At the PET-MAD-S 1.6 (machine-learned potential) level, BaCaCu2Si2 [Pmm2] shows a volume of 22.8 A^3/atom.

At the r2SCAN level, ordered GaP0.5Sb0.5 [P-4m2] (ordered P-4m2 structure with 33% unlike-atom pairs) shows a volume of 24.3 A^3/atom.

At the r2SCAN level, ordered In0.25Al0.75N [P3m1] shows a hole effective mass mh* harmonically averaged over directions of 0.761 m_e.

According to r2SCAN, ordered ZnSe0.5Te0.5 [P3m1] (-3.6% [0001] uniaxial strain, lateral dimensions fixed) has an average nearest-neighbour interatomic distance of 2.480 Å, a shortest bond length from Se to its first coordination sphere of 2.414 Å and a distance from Se to its farthest first-shell neighbor of 2.494 Å.

At the LDA level, RbTl2Bi [Fm-3m] shows an average DOS within approximately ±0.2 eV of the Fermi level of 0.221 states/eV per atom and a Fermi velocity averaged over the Fermi surface of 7.096 10⁵ m/s.

In the lab, GaAl2N3 (alloy, P63mc) shows a band gap of 4.87 eV (film, optical transmittance and reflectance). At the SCAN level, GaAl2N3 [P3m1] shows a calculated minimum direct band gap of 3.475 eV.

According to PBE, CsRbFCl [P4mm] has an electron effective mass of 0.47 m_e.

According to PBEsol, CaHfAg2Sn4 [P4/mmm] has a ΔEf of -0.30 eV atom⁻¹.